DFT results

- La2BiO2 in I4/mmm: PBEsol a 4.031 angstrom, lattice parameter c 14.05 angstrom, mass density 7.549 g cm⁻³, average nearest-neighbor distance 2.613 angstrom, shortest interatomic contact 2.350 angstrom; vs experiment: a = 4.084 Å (powder)
- FePTe3 in R-3, sheet, 2 layers: LDA (remark: doubtful) work function Φ 4.81 eV
- AlBP2 in Imm2: PBE+D3(BJ) ΔE$_f$ -0.05 eV atom⁻¹
- arsenious sulfide (As$_2$S$_3$) in C2/m, substitutional Si on the As site (Si$_{\mathrm{As}}$) (6-fold site), substitution level 1/12: r2SCAN+D3(BJ) (remark: doubtful) substitution energy E$_{sub}$ -0.76 eV
- 3C-carborundum, (110) facet, film thickness: 20.0 Å, termination: H: LAK (remark: doubtful: it includes the strain energy of another functional's geometry) surface energy γ relative to the bulk crystal and gas-phase H$_2$ -0.257 J/m²
- Ba$_2$GeSe$_2$S$_2$ in P2$_1$/m: PBEsol (remark: doubtful) hole effective mass m$_h$* harmonically averaged over directions 0.347 m_e
- GaAl4As5 in I-4, (100) surface, 4.5 Å film: PBE ionization potential (IP) 4.51 eV
- Zr$_3$Ru$_3$VSi$_2$ in P$\bar{6}$2m: PBE DOS within ~0.2 eV of E$_F$ 0.667 states/eV per atom
- Ti$_8$C$_5$ in R$\bar{3}$m: PBE (remark: doubtful: the average over energy may be far from the value at the Fermi level itself, and can even change the other way) DOS within ~0.4 eV of E$_F$ 0.498 states/eV per atom
- zinc-blende ScN in F-43m, Pb substituting for Sc, 1 in 16: r2SCAN a 4.905 angstrom, ⟨d⟩ from the doped site to its 4 NNs 2.353 angstrom, ΔV$_{atom}$/V$_{atom}$ 2.019 %
- ordered ZnSe$_{0.25}$S$_{0.75}$ in P$\bar{4}$3m: LDA formation energy referenced to the F$\bar{4}$3m phases of ZnS and ZnSe 8.163 meV atom⁻¹
- ordered GaP$_{0.8}$As$_{0.2}$ in R3m, (11$\bar{2}$0) facet, t$_{film}$ = 5.9 Å: r2SCAN ionization potential (IP) 5.56 eV
- orthorhombic divanadium pentoxide in Pmmn, (010) facet, t$_{film}$ = 11.6 Å: r2SCAN surface energy per unit area 0.77 J/m²
- ω-tungsten diboride, neutral W vacancy defect (Vac$_{\mathrm{W}}$), simulation box of 48 atoms: LDA DOS within ~0.4 eV of E$_F$ 0.268 states/eV per atom
- Be$_2$Zn$_6$S$_6$TeSe in Pm: SevenNet-l3i5 (machine-learned potential) incompressibility 67 GPa
- V$_2$MnCo in P4/mmm, (110) facet, t$_{film}$ = 8.1 Å: r2SCAN (remark: doubtful) DOS within ~0.2 eV of E$_F$ 0.902 states/eV per atom, near-E$_F$ spin polarization 3.05 %, largest atomic spin magnetic moment 2.326 μ_B